scandium nitride (ScN) (Fm-3m), neutral N interstitial, 32-atom cell / LDA / largest shift of a host atom: 0.593 Å
platinum digermanide (PtGe₂) (Pnnm), (010)-oriented surface, 15.5 Å film / PBEsol+SOC / density of states within about 0.2 eV of the Fermi level: 0.430 states/eV per atom
zinc oxide (ZnO), (10-10)-oriented surface, 8.4 Å film / HSE06@PBE / electron affinity: 4.66 eV [experimental value: electron affinity 4.6 eV (single crystal, (10-10) face, sputtered and annealed, extrapolated to time zero after annealing, ARUPS)]
cadmium sulfide (CdS) (P6₃mc), (10-10)-oriented surface, 10.9 Å film / HSE06 / calculated band gap: 2.10 eV [experimental value: bulk CdS (wurtzite, zincblende): band gap 2.42 eV (300 K, direct)]
MnFePBr (Pmm2), sheet, 1 layer / rVV10 / mean distance to the nearest neighbour: 2.346 Å / height between the outermost atoms: 3.265 Å / lattice constant a: 3.307 Å / lattice constant b: 3.808 Å
Ge₃Si₃N₈ (P-6), Sb substituting for Si, 1 in 6 / PET-OMat-S+D3(BJ) (machine-learned potential) / substitution energy: 5.75 eV
WP2 (Cmc21) / PET-OMAD-S (machine-learned potential) / volume: 14.5 Å³/atom [experimental value: volume 14.64 Å³/atom (diffraction)]
Ga₂SbBi (R3m) / PBE / lattice constant a: 4.475 Å / lattice constant c: 21.95 Å
Na₄AgCl₃Br₂ (Immm) / PBEsol / formation energy: -1.49 eV/atom
HfW₃O₈ (C2/m) / PBEsol / mean distance from W to its 6 nearest neighbours: 2.014 Å
theta-alumina / PBE0@PBE / calculated smallest direct gap: 7.282 eV [experimental value: Al2O3 (α (corundum), R-3c): band gap 9.0 eV (approximate value)]
(100) Ru₂Cu₃Al₅ surface (C2/m), 12.1 Å film / PBEsol / work function: 4.60 eV
(111) Ag₃Pd surface (Pm-3m), 9.4 Å film / PET-OMat-S (machine-learned potential) / surface energy: 0.85 J/m2
TiZr3S8 (R-3m) / PET-OMat-S (machine-learned potential) / formation energy: -1.48 eV/atom
In3AlS6 (R3), Hg substituting for In (site 1 of 3), 1 in 9 / PBEsol (remark: doubtful: the moment doesn't fit the electron count, so bands are partly filled on this k-mesh) / net spin moment of the cell: 0.750 μB / largest spin moment on one atom: 0.102 μB
(100) ε-Cu₃Sn surface (Pmmn), 8.5 Å film / r²SCAN / work function: 4.65 eV
(100) Sr₂ZrTiO₆ surface (I4/m), 8.5 Å film / PBE / mean distance to the nearest neighbour: 2.059 Å / distance between the film's outermost nuclei: 7.726 Å / shortest distance between two atoms: 1.767 Å
rock-salt SnSe (Fm-3m), (001) surface, 14.9 Å film / LDA / work function: 4.19 eV [experimental value: SnSe (Pnma): work function 3.9 eV]
In2GaNAs2 (Imm2), (100) surface, 3.9 Å film / PBE / mean distance to the nearest neighbour: 2.154 Å / distance between the film's outermost nuclei: 3.029 Å / shortest distance between two atoms: 1.857 Å
LaThIr₆B₄ (P6/mmm) / optB88-vdW (remark: doubtful: it includes the strain energy of another functional's geometry) / energy of mixing from ThIr3B2 and LaIr3B2 in the P6/mmm structure: -5.105 meV/atom
(111) L12 TiZn₃ surface (Pm-3m), 8.9 Å film / PBEsol / surface energy: 1.62 J/m2
MoOS (P4/nmm), sheet, 2 layers / PBE / work function: 5.14 eV
(010) Y₂Sc₃N₅ surface (Immm), 7.0 Å film / PBE (remark: doubtful: it includes the strain energy of another functional's geometry) / surface energy: 1.02 J/m2
aluminum nitride (AlN), C substituting for N, under +0.75% of biaxial strain in the (0001) plane, 1 in 18 / PBEsol / lattice constant a: 3.138 Å / lattice constant c: 4.962 Å / mean distance from the doped site to its 4 nearest neighbours: 1.957 Å / change in volume per atom: 0.056 %
MgZnO₂ (R3m), Ga substituting for Zn, under +3% of biaxial strain in the (0001) plane ({111} on the underlying cubic axes), 1 in 7 / revPBE / calculated widest gap near the Fermi level: 1.659 eV / calculated gap between filled and empty levels: 0.000 eV [experimental value: Mg0.5Zn0.5O (alloy): band gap 4.5 eV (film, metastable solid solution)]
B33 ZrNi (Cmcm), (110) surface, 9.3 Å film / PBEsol / density of states within about 0.2 eV of the Fermi level: 0.814 states/eV per atom
Bi2SbAsS4I4 (Pm) / PBE+D3(BJ) (remark: doubtful) / hole mass (harmonic mean over directions): 0.882 m_e
half-Heusler ScPdSb, Sr substituting for Sc, 1 in 8 / PBE+D2 / calculated widest gap near the Fermi level: 0.351 eV / calculated gap between filled and empty levels: 0.000 eV [experimental value: undoped ScPdSb (F-43m): band gap 0.23 eV]
NaLaHf₂O₆ (I-42m) / PBEsol / formation energy: -3.38 eV/atom
sperrylite (platinum diarsenide), Co substituting for Pt, 1 in 8 / LAK / calculated widest gap near the Fermi level: 0.542 eV / calculated gap between filled and empty levels: 0.000 eV [experimental value: undoped PtAs2 (Pa-3): band gap 0.5 eV]
(100) TiNiSi₂ surface (Pmn2₁), 7.6 Å film / PBE / work function: 4.29 eV
ScPb₂TaO₆ (Amm2), Sb substituting for Pb, 1 in 6 / PBE / lattice constant a: 8.356 Å / lattice constant b: 5.814 Å / lattice constant c: 5.822 Å / mean distance from the doped site to its 3 nearest neighbours: 2.045 Å / change in volume per atom: -0.531 %